Simulation summary

| crystal | symmetry | system | expt. | functional | remark | result |
|---|---|---|---|---|---|---|
| AgCu2Sn | Pmm2 | Zn substituting for Sn (site 2 of 2), 25% Zn | - | DFT-PBEsol | - | density of states within about 0.4 eV of the Fermi level 0.283 states/eV per atom |
| Ca1 F2 | Fm-3m | neutral vacant fluorine site, 24-atom cell, Ca-rich growth conditions | - | r2SCAN+D3(BJ)-ATM | - | formation energy 0.68 eV |
| In3PAs2 | P3m1 | (11-20) surface, 8.5 Å film | - | PET-OMAD-S (machine-learned potential) | - | surface energy 0.56 J/m² |
| C1 Si3 Sn2 | P3m1 | neutral carbon-on-silicon antisite defect (next to 1 C), 24-atom simulation cell, with respect to the elemental phases | - | PET-OMat-S (machine-learned potential) | - | formation energy 2.12 eV |
| Sc2 Te3 | R-3m | 2D form, 3-layer-thick film | - | vdW-DF-cx | - | calculated smallest direct gap 0.988 eV |
| Ge1 O2 | P63/mmc | - | Ge1 O2 (P42/mnm): volume = 9.23 Å³/atom (diffraction) | rigid-ion Morse (force field) | - | volume 20.8 Å³ per atom |
| Nb1 Ni1 Si1(101) | P42/mmc | slab thickness = 13.2 Å | - | AM05 | - | density of states within about 0.2 eV of the Fermi level 0.882 states/eV per atom |
| zinc-blende GaP | F-43m | (110) surface, 3.9 Å film | electron affinity = 3.74 eV ((110) face, photoemission ionisation energy less the band gap) | DFT-PBEsol | - | electron affinity 3.83 eV |
| ordered W0.25Mo0.75N | P-3m1 | niobium substituting for molybdenum (site 2 of 2), 1 of 12 replaced | - | rev-vdW-DF2 | - | density of states within about 0.4 eV of the Fermi level 0.375 states/eV per atom |
| O3 Sn1 Zn1(100) | C2/m | slab thickness = 10.4 Å | - | DFT-PBE | - | ionization energy 6.74 eV |
| ordered Hf0.5Ti0.5Si(100) | Pmn21 | slab thickness = 7.4 Å | - | DFT-PBEsol | - | work function 3.83 eV |
| WMoGeSi3 | Amm2 | (010) surface, 9.1 Å film | - | DFT (LDA) | doubtful: it includes the strain energy of another functional's geometry | surface energy 2.39 J/m² |
| VSnS3Se | P21/m | sheet, 1 layer | - | r2SCAN+rVV10 | - | magnetic moment 0.17 μB per atom |
| TaNb3Mo2 | P-3m1 | - | - | PET-OMat-S (machine-learned potential) | - | bulk modulus 199 GPa |
| As1 Ga1(110) | - | slab thickness = 8.1 Å | surface energy = 0.73 J/m² (single crystal, (110) face, indentation bend fracture) | SCAN | doubtful: it includes the strain energy of another functional's geometry | surface energy 0.71 J/m² |
| LiVOS | R3m | (11-20) surface, 8.9 Å film | - | DFT-PBEsol | doubtful: the cells may differ in a second way, such as a distortion that only some of them made, so their differences needn't come from the stated change | ionization energy 4.12 eV |